Formula & Space group & System & Functional & Remark & Result & experiment \\
\hline
ScIr$_2$In & P4/mmm & - & r2SCAN & - & lattice constant a 4.336 Å; lattice constant c 3.511 Å; density 13.69 g/cm³; mean distance to the nearest neighbour 2.790 Å & - \\
Fe7Al2 & P-3m1 & +1.2% biaxial strain in the (0001) plane & MACE-MPA-0 (machine-learned potential) & - & volume 12.3 Å³ per atom & - \\
Li$_2$InCl$_3$ & P$\bar{4}$m2 & at 4 GPa & HSE06 & - & calculated band gap 3.95 eV & - \\
MgZn$_2$P$_2$ & P$\bar{3}$m1 & - & HSE06 & - & calculated band gap 1.20 eV & - \\
Hf2NbN3 & Immm & - & r2SCAN & without LO-TO splitting & highest zone-center phonon 545 cm⁻¹ & - \\
La$_3$H$_2$FCl$_6$ & Cm & - & rVV10 & - & volume 23.2 Å³ per atom & - \\
MgPb$_2$S$_2$Se & Immm & - & mBEEF & - & calculated band gap 0.89 eV & - \\
K$_2$AgF$_5$ & P4/mmm & - & PBEsol & - & highest zone-centre vibration of the computed cell 516.6 cm⁻¹ & - \\
ZrRuSe & F-43m & - & HSE06 & - & calculated band gap 0.59 eV & - \\
Zn$_2$GeTe$_4$ & I$\bar{4}$2m & +1.5% uniaxial strain along [100], other dimensions held & HSE06 & - & calculated band gap 1.39 eV & - \\
NbFeCoSi & F$\bar{4}$3m & - & r2SCAN & - & lattice constant a 5.837 Å; density 7.874 g/cm³; mean distance to the nearest neighbour 2.528 Å & - \\
barium molybdate (BaMoO$_4$) & P2$_1$/m & - & PET-OMAD-S (machine-learned potential) & - & volume 17.1 Å³ per atom & BaMoO4 (I41/a): volume 16.67 Å³/atom (298 K, diffraction) \\
Pb4CGe3 & P-4m2 & +3% biaxial strain in the (001) plane & vdW-DF3-opt2 & - & density of states within about 0.2 eV of the Fermi level 0.271 states/eV per atom; energy relative to the unstrained cell 8.663 meV/atom; mean in-plane stress, positive in tension 1.585 GPa & - \\
RbNaPtH$_2$ & R3m & - & MACE-MPA-0+D3(BJ) (machine-learned potential) & - & formation energy -0.21 eV per atom & - \\
Rb$_2$Cs$_2$OBr$_2$ & I4/mmm & - & BLYP+D3 & doubtful: the gap is so narrow that the bands may be inverted & hole mass (harmonic mean over directions) 0.892 m_e & - \\
Cs2AgAuTiS4 & C222 & - & PET-MAD-S 1.6 (machine-learned potential) & - & shear modulus (Hill average) 16.07 GPa; Young's modulus (Hill average) 40.18 GPa; highest zone-centre vibration of the computed cell 388.8 cm⁻¹; energy of mixing from Cs2Ag2TiS4 and Cs2Au2TiS4 in the C222 structure -0.551 meV/atom; Poisson's ratio (Hill average) 0.250; longitudinal speed of sound in a polycrystal 3.116 km/s & - \\
HfSe3 & P21/m & +1.5% uniaxial strain along [010] & r2SCAN+rVV10 & - & calculated band gap 0.63 eV & unstrained HfSe3 (ZrSe3 type, P21/m): optical gap 1.02 eV (diffuse reflectance spectroscopy) \\
Sn$_3$Se$_2$I$_2$ & C2/m & - & HSE06 & - & calculated band gap 0.88 eV & - \\
Cs$_2$LiSb & F$\bar{4}$3m & - & LDA & - & electron effective mass 0.16 electron masses & - \\
HfSnS4 & C2/m & - & r2SCAN & - & calculated band gap 0.53 eV & - \\
B19′ NiTi & - & +1% uniaxial strain along [100] & PET-OMAD-S (machine-learned potential) & without LO-TO splitting & highest zone-center phonon 258 cm⁻¹ & - \\
Mn$_3$Ir & Pm$\bar{3}$m & - & optB88-vdW & doubtful: it includes the strain energy of another functional's geometry & formation energy -0.07 eV per atom & - \\
AlPd2Ga & Cmcm & on the lattice of MgPd2Ga & PBEsol & - & calculated band gap 0.00 eV & - \\
SrLi$_2$GeS$_2$Se$_2$ & C2 & -2% biaxial strain in the (001) plane & r2SCAN & - & static dielectric constant 9.5 & - \\
SrNiTeO$_6$ & P312 & +3.6% biaxial strain in the (0001) plane & PBEsol & doubtful & mean electronic relative permittivity 5.872; long-wavelength refractive index (mean over directions) 2.423 & - \\
SnSiGe2 & Pmn21 & - & r2SCAN & - & density 4.858 g/cm³; mean distance to the nearest neighbour 2.462 Å; lattice constant a 4.135 Å; lattice constant b 8.266 Å; lattice constant c 5.842 Å; mean distance from Sn to its 4 nearest neighbours 2.601 Å & - \\
CaY$_2$Pt$_2$Au & I4mm & - & r2SCAN & - & volume 21.9 Å³ per atom & - \\
WC-type NbN & P-6m2 & +2.4% shear strain between [11-20] and [0001] & MACE-MPA-0 (machine-learned potential) & without LO-TO splitting & highest zone-center phonon 555 cm⁻¹ & - \\
VSe2 & R3m & at 2 GPa & r2SCAN+D3(BJ) & - & volume 19.4 Å³ per atom & - \\
Cr3Ge & Pm-3n & - & HSE06 & without LO-TO splitting & highest zone-center phonon 341 cm⁻¹ & - \\
HfPd3Zn2 & P4/mmm & - & r2SCAN+D3(BJ) & - & volume 15.2 Å³ per atom & - \\
TlNbOBr4 & C2 & at 3 GPa & rev-vdW-DF2 & - & volume 24.8 Å³ per atom & - \\